First-principles data

DFT-r2SCAN predicts that the (11-20) surface plane of trigonal BeHgMgS₃ (P3m1, trigonal) (3.9 Å thick film) has a mean nearest-neighbour distance of 2.202 angstrom, a slab thickness between the outermost nuclei of 2.387 angstrom and a minimum distance between any two atoms of 1.983 angstrom.

r²SCAN+D3(BJ) gives neutral antisite titanium on the aluminum sublattice (Ti_Al) (site 2 of 2) in orthorhombic TiAl₄GeO₁₀ (Amm2, orthorhombic) (48 atoms per supercell, pure elements as reference) a defect formation enthalpy ΔH_f of 0.77 eV.

PET-OMAD-S (machine-learned potential) predicts that germanium-site indium (In_Ge) in orthorhombic YGe (Pnma, orthorhombic) (1 of 16 replaced) has a substitution energy E_sub of 1.05 eV.

PET-OMat-S (machine-learned potential) predicts that orthorhombic CrCoO₄ (Cmcm, orthorhombic) has an atomic volume of 12.4 A^3/atom. Experiment gives it a volume of 11.92 Å³/atom (diffraction).

DFT-r2SCAN predicts that neutral antisite zirconium on the lithium sublattice (Zr_Li) (site 1 of 2) in monoclinic ZrMnLi₂Se₄ (P2/m, monoclinic) (32-atom supercell) (remark: not the ground state) has a density of states N(E) averaged over approximately E_F ± 0.4 eV of 0.169 states/eV per atom, a spin polarization near the Fermi level of -35.26 %, a total spin moment per cell of 18.86 μB and a max. atomic spin moment m_s of 4.494 μB.

DFT-HSE06 gives orthorhombic Au₂RbAsS₄ (I222, orthorhombic) a conduction-band effective mass of 0.57 m₀.

r²SCAN-L predicts that tin-site iridium (Ir_Sn) in α-PbO2-type SnO₂ (1 of 8 replaced) has a total spin moment per cell of 1 μB and a max. atomic spin moment m_s of 0.634 μB.

DFT-PBEsol predicts that MnSc2FeO6 (R-3) (remark: not the ground state) has a net magnetic moment μ of 0.70 μ_B/atom.

DFT-r2SCAN gives a neutral Al interstitial in In3AlP2As2 (P3m1) (32-atom cell, from the pure elements) a defect formation enthalpy ΔH_f of 2.57 eV.

WC predicts that the (001) surface plane of tetragonal YCa₃ (P4/nmm, tetragonal) (21.5 Å thick film) has a theoretical E_gap of 0.00 eV.

DFT-r2SCAN gives neutral antisite arsenic on the indium sublattice (As_In) (site 1 of 4) in rhombohedral In₆NP₄As (R3, rhombohedral) (24-atom supercell) an average nearest-neighbor outward relaxation at the defect site of -0.026 angstrom and a maximum displacement of a host atom from its unrelaxed position of 0.033 angstrom.

r²SCAN+D3(BJ) gives selenium-site bromine (Br_Se) (site 6 of 6) in monoclinic ordered W₀.₂₅Mo₀.₇₅Se₁.₅Te₀.₅ (Cm, monoclinic) (1 of 12 replaced) a substitution energy E_sub of 1.13 eV.

optPBE-vdW gives the (110) surface of Pb4SSe2Te (P4/mmm) (15.4 Å film) an ionization energy of 4.48 eV.

DFT-HSE06 gives neutral antisite gallium on the lanthanum sublattice (Ga_La) in tetragonal Ga₃Au₄La₂Sb (P-4m2, tetragonal) (30 atoms per supercell, pure elements as reference) (remark: doubtful: it includes the strain energy of another functional's geometry) a defect formation enthalpy ΔH_f of 3.87 eV.

DFT-PBEsol predicts that a neutral vacant zirconium site (Va_Zr) (next to 8 Au and 4 Zr) in tetragonal InAu₂Zr₃ (P4/mmm, tetragonal) (24-atom supercell) has a density of states N(E) averaged over approximately E_F ± 0.4 eV of 0.883 states/eV per atom.

DFT-r2SCAN predicts that the (001) surface plane of triclinic Cu₂Ag₇ (P-1, triclinic) (12.0 Å thick film) has a theoretical E_gap of 0.00 eV.

PET-OMAD-S (machine-learned potential) gives CuTaNbSb3 (I212121) a bulk elastic modulus of 131 GPa.

DFT-r2SCAN predicts that the (100) surface plane of tetragonal CrHf₂Si₂ (P4/mbm, tetragonal) (9.6 Å thick film) has a density of states N(E) averaged over approximately E_F ± 0.2 eV of 0.571 states/eV per atom, a spin polarization near the Fermi level of -24.40 % and a max. atomic spin moment m_s of 3.150 μB.

DFT-r2SCAN predicts that tetragonal TaYGe (I4/mmm, tetragonal) has a unit cell dimension a of 4.015 angstrom and a cell length c of 15.71 angstrom.

rMS-RPBEl predicts that tetragonal Ir₆TaZr (P4/mmm, tetragonal) has a density of states N(E) averaged over approximately E_F ± 0.4 eV of 0.549 states/eV per atom.

DD-r²SCANH gives a B-for-Zn substitution in BeZnS2 (I-42d, tetragonal) (1 in 8) (remark: doubtful) a total spin moment per cell of 1 μB.

DFT-PBEsol gives CuBiO3 (Pnma) an E_f of -0.88 eV atom⁻¹.

DFT-HSE06 predicts that rhombohedral TaTi₃C₂N₂ (R-3m, rhombohedral) has a density of states N(E) averaged over approximately E_F ± 0.2 eV of 0.287 states/eV per atom.

SOGGA gives the (010) surface plane of orthorhombic CuGeNO (Pmc2₁, orthorhombic) (13.5 Å thick film) (remark: doubtful: it includes the strain energy of another functional's geometry) a specific surface energy of 1.45 J/m2.

DFT-PBEsol predicts that monoclinic SnGe₈Si₃ (Cm, monoclinic) (remark: doubtful: it relaxed to a cell whose proportions differ from the given one's by over 8%) has a theoretical highest occupied to lowest unoccupied eigenvalue gap of 0.000 eV.

r²SCAN+SOC predicts that monoclinic Sc₂Y₃SiTe₅ (C2/m, monoclinic) has a density of states N(E) averaged over approximately E_F ± 0.4 eV of 0.301 states/eV per atom.

DFT (LDA) gives rhombohedral InGe₆Te₈ (R-3, rhombohedral) a density of states N(E) averaged over approximately E_F ± 0.4 eV of 0.371 states/eV per atom.

DFT-r2SCAN gives Sr2HfSnO6 (I4/m) a conduction-band effective mass of 0.39 m₀.

DFT-PBEsol gives orthorhombic AlAg₂F₅ (Immm, orthorhombic) an E_f of -2.23 eV atom⁻¹.

r²SCAN+D3(BJ) gives a sheet of CuAsSe2 (Pnma) (2 layers) an electron affinity χ of 4.59 eV.

rev-vdW-DF2 predicts that the (100) surface of Y2Ag2Sn (P4/mbm) (15.2 Å film) (remark: doubtful: it includes the strain energy of another functional's geometry) has a specific surface energy of 1.19 J/m2.

BEEF-vdW gives titanium-site tungsten (W_Ti) in trigonal IrTiSc (P31m, trigonal) (1 of 9 replaced) (remark: doubtful: it includes the strain energy of another functional's geometry) a substitution energy E_sub of 1.10 eV.